Computed values

compound  space group  system  theory  remark  result  experimental value
L12 Pt3Ga  Pm-3m, no. 221  -  CHGNet 0.3.0 (machine-learned potential)  -  volume per atom 15 Å^3/atom  Pt3Ga (P4/mbm): volume 14.76 Å³/atom (diffraction)
B2 AuCd  Pm-3m  +1.6% biaxial strain in the (001) plane  GGA-PBE  -  volume per atom 19 Å^3/atom  unstrained AuCd (Pm-3m): volume 18.30 Å³/atom (diffraction)
ReMoO6  P4/nmm, no. 129  -  rSCAN  doubtful  mean density of states in a window of roughly ±0.4 eV centred on E_F 0.154 states/eV per atom  -
Sb3AgSn  Cm, no. 8  -  GGA-PBE  without LO-TO splitting  highest optical phonon frequency at Γ 123 cm-1  -
L12 TaCo3  Pm-3m  +0.75% biaxial strain in the (110) plane  GGA-PBEsol  -  mean density of states in a window of roughly ±0.2 eV centred on E_F 0.991 states/eV per atom; avg. Fermi velocity v_F 2.536 10⁵ m/s; strain energy 2.132 meV/atom; ⟨σ_∥⟩ (tension positive) 4.104 GPa  -
TiHf2NbO8  Cmmm, no. 65  under biaxial strain of +0.8% in the (001) plane  GGA-PBEsol  -  length of lattice vector a 6.753 Å; lattice parameter b 6.816 Å; c 6.183 Å; mass density 7.302 g/cm3; ⟨d_NN⟩ 2.021 Å; smallest first-neighbour distance of hafnium 2.046 Å  -
CoCu3Al3  Imm2, no. 44  -  GGA-PBE  -  mean density of states in a window of roughly ±0.2 eV centred on E_F 0.390 states/eV per atom  -
W2S3Se  -  sheet  PBE0@PBE  doubtful  EA 3.3 eV  -